Simulation summary

Task: estimate the GGA-PBE result for tetragonal Co4 Sn7 Ti4 (space group I4/mmm, #139).
Answer: largest atomic spin magnetic moment 0.000 μB

Q: What does GGA-PBE give for Ti2PdCoSi4 (space group Pm)?
A: The computed band gap is 0.00 eV.

Q: What does GGA-PBE give for α-Tl?
A: The a-axis length is 3.617 Å and the longest Tl bond length in the first coordination shell is 3.617 Å.
As measured, Tl (P63/mmc) has a = 3.456, c = 5.526 Å (α, 293 K).

Task: estimate the CHGNet 0.3.0 (machine-learned potential) result for hcp Cd (space group P63/mmc).
Answer: mean atomic volume 22.6 A^3/atom
Measurements on Cd (P63/mmc) find a volume of 21.59 Å³/atom (diffraction).